r2SCAN run on hexagonal WC (space group P-6m2) finished: incompressibility = 405 GPa; vs lab value: bulk modulus = 439 GPa (hexagonal)
r2SCAN run on tetragonal sodium thiophosphate finished: formation energy = -1.06 eV/atom
HSE06+D3 run on ZnB12O14(OH)10 (space group P21/c) finished: average volume per atom = 8.8 Å^3/atom; vs lab value: volume = 8.94 Å³/atom (296 K, diffraction)
revPBE+D3 run on rocksalt barium oxide (space group Fm-3m) (remark: without LO-TO splitting) finished: top zone-centre optical mode = 88 cm⁻¹; vs lab value: highest zone-centre phonon = 146 cm⁻¹ (infrared TO mode)
HSE06 run on C15 ScAl2 (space group Fd-3m) finished: formation energy = -0.52 eV/atom; vs lab value: formation enthalpy = -141.6 kJ/mol (reaction calorimetry)
revPBE run on B4C (space group Cm) finished: electronic dielectric constant = 7.05
MS2 run on pyrochlore yttrium dititanate (space group Fd-3m) finished: elastic constant C33 = 356 GPa, elastic constant C44 = 104 GPa, elastic constant C66 = 104 GPa; vs lab value: C44 = 97.18 GPa (single crystal, resonant ultrasound spectroscopy)
PBE0 run on PdCrO2 (space group R-3m) (remark: in its own antiferromagnetic order) finished: magnetization M = 0.00 Bohr magnetons per atom
CAM-B3LYP run on thallium bismuth sulfide (space group R-3m), structure relaxed with r2SCAN+rVV10 finished: calculated min. direct gap = 3.10 eV; vs lab value: band gap = 0.4 eV
r2SCAN-L run on CdI2-type magnesium iodide finished: formation energy = -1.16 eV/atom; vs lab value: formation enthalpy = -86 kcal/mol (298 K)
rVV10 run on tetragonal bismuth oxychloride (space group P4/nmm) finished: formation energy = -1.47 eV/atom; vs lab value: formation enthalpy = -369 kJ/mol (tetragonal)
r2SCAN0 run on huebnerite manganese tungstate finished: average volume per atom = 11.4 Å^3/atom; vs lab value: volume = 11.50 Å³/atom (diffraction)
optB86b-vdW run on spinel CdFe2O4 (space group Fd-3m) finished: cell length a = 8.707 Å; vs lab value: a = 8.748 Å (spinel)
PBE0 run on potassium hydroxide (space group P21/c) finished: cell length a = 5.863 Å, unit cell dimension b = 3.958 Å, length of lattice vector c = 7.970 Å, beta = 113.73 degrees; vs lab value: a = 5.947 Å (77 K, neutron powder diffraction, on the paper's own axes)
SCAN run on zircon-type ytterbium orthovanadate finished: magnetization M = 0.17 Bohr magnetons per atom
HSE06+D3 run on argyrodite-type Ag7AsS6 finished: cell length a = 10.325 Å; vs lab value: a = 10.475 Å (diffraction)
r2SCAN+rVV10 run on GdFeO3-type barium zirconium sulfide finished: calculated VBM–CBM gap = 1.33 eV; vs lab value: band gap = 1.92 eV (single crystal, 295 K, band-to-band photoluminescence)
LAK run on CeOs4P12 (space group Im-3) finished: average volume per atom = 15.8 Å^3/atom
B3LYP run on dicobalt boride (space group I4/mcm) finished: formation energy = 0.05 eV/atom
PBE run on cubic zirconium nitride finished: formation energy = -1.74 eV/atom; vs lab value: formation enthalpy = -365.5 kJ/mol (B1)
BLYP run on potassium tungstate (space group C2/m) finished: average volume per atom = 20.0 Å^3/atom; vs lab value: volume = 18.36 Å³/atom (diffraction)
r2SCAN with independent particles and G0W0's gap, at 589 nm run on CaTa2O6 (space group Pnma), on the r2SCAN structure finished: index of refraction = 2.08, double refraction = 0.0860
rVV10 run on pyrochlore silver antimonate finished: formation energy = -1.06 eV/atom
r2SCAN+D3 run on BaSnS2 (space group P21/c) finished: formation energy = -1.53 eV/atom
optB86b-vdW run on Mn3B4 (space group Immm) finished: cell length a = 2.946 Å, unit cell dimension b = 2.970 Å, length of lattice vector c = 12.619 Å; vs lab value: a = 2.96, b = 3.032, c = 12.86 Å (diffraction, on the paper's own axes)
revPBE run on schafarzikite (FeSb2O4) finished: Fe spin moment = 3.37 μ_B; vs lab value: ordered moment = 3.8 μB (for Fe, 4.2 K)
r2SCAN, Reuss's bound at 300 K run on terbium nitride (space group Fm-3m) finished: incompressibility = 166 GPa; vs lab value: bulk modulus = 176 GPa (high-pressure X-ray powder diffraction to 43 GPa)
PET-MAD, Reuss's bound at 300 K, on a structure that the potential relaxed and DFT didn't run on YAl2 (space group Fd-3m) finished: incompressibility = 69 GPa; vs lab value: bulk modulus = 80 GPa
r2SCAN, corrected for spin-orbit coupling run on Cs2In2(Te4O10)(TeO3)2 (space group P-1) finished: formation energy = -1.38 eV/atom
HSE06, corrected for spin-orbit coupling run on NaIn(TeO3)2 (space group Pbca) finished: formation energy = -1.30 eV/atom
MS2 run on beta-brass (CuZn) (space group Pm-3m) finished: incompressibility = 140 GPa; vs lab value: bulk modulus = 116.2 GPa (from measured elastic constants)
optB86b-vdW run on La3CuGeSe7 (space group P63) finished: cell length a = 10.701 Å, length of lattice vector c = 6.145 Å; vs lab value: a = 10.725 Å (hexagonal)